Calculated properties

[PBEsol+DMFT] Ni2CoSi6 [#164]: maximum dynamically screened moment of a d shell in the paramagnetic state = 0.032 Bohr magnetons, maximum short-time (τ = 0) d-shell moment = 1.272 Bohr magnetons, m*/m_band = 1.057
[hybrid DFT (HSE06)] Cu4RhCa [#216]: mean density of states in a window of roughly ±0.2 eV centred on E_F = 0.281 states/eV per atom
[PET-OMat-S (machine-learned potential)] AlWTi [#63]: G_VRH = 60.53 GPa, Hill-averaged Young's modulus = 161.7 GPa, Poisson's ratio (Voigt–Reuss–Hill average) = 0.336, longitudinal acoustic velocity (polycrystalline average) = 5.200 km s⁻¹, polycrystalline shear wave velocity = 2.586 km s⁻¹, Debye temperature derived from elastic moduli = 344.2 K
[SevenNet-0 (machine-learned potential)] V2ZrB2 [#139]: ΔE_f = -0.65 eV atom⁻¹
[BEEF-vdW] InO [I4/mmm]: calculated direct gap E_g,dir = 0.332 eV
[hybrid DFT (HSE06)] BiInScO2 [#107]: volume = 18.3 A^3/atom
[HISS] TiRuNiAl [F-43m]: mean carrier speed at the Fermi energy = 4.395 10⁵ m/s, elastic constant C11 = 136.7 GPa, elastic constant C12 = 258.4 GPa, elastic constant C44 = 129.3 GPa
[hybrid DFT (HSE06)] BaAgGa [P4/nmm]: elastic constant C33 = 15.14 GPa, elastic constant C44 = 12.02 GPa, Poisson's ratio (Voigt–Reuss–Hill average) = 0.290, longitudinal acoustic velocity (polycrystalline average) = 2.301 km s⁻¹, polycrystalline shear wave velocity = 1.252 km s⁻¹, Debye temperature derived from elastic moduli = 134.2 K
[hybrid DFT (HSE06)] FeRuTiGe [#216], uniaxial strain ε = +1.5% along [001]: volumetric mass density = 8.948 g/cm3, average distance from each atom to its closest neighbor = 2.557 Å, minimum distance from Ge to its nearest neighbors = 2.557 Å, d_max from Ge to its first coordination shell = 2.557 Å, strain averaged over the two transverse directions = -0.378 %
[DFT (PBEsol)] BiBa2SbO6 [#12], uniaxial strain ε = +2% along [100]: volume = 15.7 A^3/atom; vs lab value: unstrained BiBa2SbO6 (C2/m): volume = 15.54 Å³/atom (diffraction)
[DFT (PBEsol)] Ge5STe4 [R-3m]: elastic constant C44 = 68.13 GPa, Poisson's ratio (Voigt–Reuss–Hill average) = 0.190, longitudinal acoustic velocity (polycrystalline average) = 4.396 km s⁻¹, polycrystalline shear wave velocity = 2.719 km s⁻¹, Debye temperature derived from elastic moduli = 308.4 K
[PET-MAD-S 1.6 (machine-learned potential)] A15 Ta3Sb: lowest optical phonon frequency at Γ (imaginary shown as negative) = 75.08 cm-1
[TM] Mg2ZnO3 [I4/mmm], +1.6% uniaxial strain along [001], other dimensions held: calculated direct gap E_g,dir = 3.285 eV
[SCAN+rVV10] CdZn2SeTe2 [P2], +1.2% uniaxial strain along [010]: volume = 25.3 A^3/atom
[HSE12] Pt2LaGe2 [#139]: mean density of states in a window of roughly ±0.2 eV centred on E_F = 0.416 states/eV per atom
[r²SCAN+SOC] AgTl4Br3I2 [#12]: effective mass of electrons = 0.52 m_e
[WC] ZnHg2MgTe4 [#115]: volume = 32.4 A^3/atom
[DFT (PBEsol)] Cd3AuBa [#107]: lowest optical phonon frequency at Γ (imaginary shown as negative) = 47.33 cm-1
[hybrid DFT (HSE06)] BaAs [P-6m2], on the lattice of BaSb: calculated direct gap E_g,dir = 1.067 eV
[DFT (LDA)] PdRb2H6 [#225]: Poisson's ratio (Voigt–Reuss–Hill average) = 0.317, longitudinal acoustic velocity (polycrystalline average) = 2.956 km s⁻¹, polycrystalline shear wave velocity = 1.531 km s⁻¹, Debye temperature derived from elastic moduli = 204.0 K
[DD-r²SCANH] Au4RbCs5I2 [#12]: calculated band gap = 4.43 eV
[DFT (PBEsol)] Pd2Si [P-62m]: a = 6.467 Å, lattice parameter c = 3.446 Å, volumetric mass density = 9.616 g/cm3, average distance from each atom to its closest neighbor = 2.456 Å; vs lab value: a = 6.5 Å (Fe2P type), density = 9.59 g/cm³
[DSH] PdCs2C2 [#164]: calculated direct gap E_g,dir = 3.309 eV
[r²SCAN+D3(BJ)] Al3PdAg3 [#107] (remark: doubtful: the cell and its end members may not have kept one structure): enthalpy of mixing ΔH_mix from the Immm end members Ag4Al3 and Pd4Al3 = -33.97 meV per atom